Simulation summary

Bi₂PbPt₄Sb in Pmm2 (+1.5% biaxial strain parallel to (001)) was studied in SevenNet-l3i5 (machine-learned potential), where its atomic volume equals 23.2 Å³ per atom.

Within LDA, thallium monotelluride in I4/mcm is found to have an atomic volume of 30.1 Å³ per atom. As measured, TlTe (P42/nmc) has a volume of 31.97 Å³/atom (diffraction).

Within PET-MAD-S 1.6 (machine-learned potential), As₂Ba₂O₂Zn₃ in I4/mmm (-3% biaxial strain parallel to (100)) is found to have an atomic volume of 18.4 Å³ per atom.

Ba₃O₉Ti₂Zr in Pmm2 (+2% strain applied along the [001] axis) was studied in PET-OMAD-S (machine-learned potential), where its atomic volume equals 13.6 Å³ per atom.

Hf₅Pt₆Zr₅ in Amm2 (+0.5% biaxial strain parallel to (001)) was studied in r²SCAN, where its atomic volume equals 19.6 Å³ per atom.

Within GGA-PBEsol, In2GaBi3 in C222 (-1.6% biaxial strain in the (100) plane) is found to have an atomic volume of 27.6 Å³ per atom.

CsCl-type GaRu was studied in LAK, where its atomic volume equals 14.2 Å³ per atom. When it is measured, the volume is 13.64 Å³/atom (diffraction).

Within PET-MAD-S 1.6 (machine-learned potential), Al₃Ga₅N₈ in P3m1 is found to have an atomic volume of 11.0 Å³ per atom.

Within GGA-PBEsol, Pt₄YZr in F4̄3m is found to have an atomic volume of 17.7 Å³ per atom.

Co₆TaTi in P4/mmm (+2.4% strain applied along the [100] axis) was studied in LDA, where its atomic volume equals 11.0 Å³ per atom.

VBrCl in Cm was studied in PBE+D3(BJ), where its atomic volume equals 22.2 Å³ per atom.

Within PET-MAD-S 1.6 (machine-learned potential), WMoGe2Si2 in Amm2 is found to have an atomic volume of 14.1 Å³ per atom.

vanadium aluminum carbide MAX phase (+1% strain applied along the [0001] axis) was studied in r²SCAN, where its atomic volume equals 11.9 Å³ per atom.

Within PET-OMAD-S (machine-learned potential), C₈Hf₂Ta₃V₃ in Pm (+3% biaxial strain parallel to (100)) is found to have an atomic volume of 11.0 Å³ per atom.

bismuth arsenide in R3m was studied in vdW-DF-C09, where its atomic volume equals 28.1 Å³ per atom.

Within LDA, Ge₂STe in Cm (-1.5% biaxial strain parallel to (100)) is found to have an atomic volume of 21.9 Å³ per atom.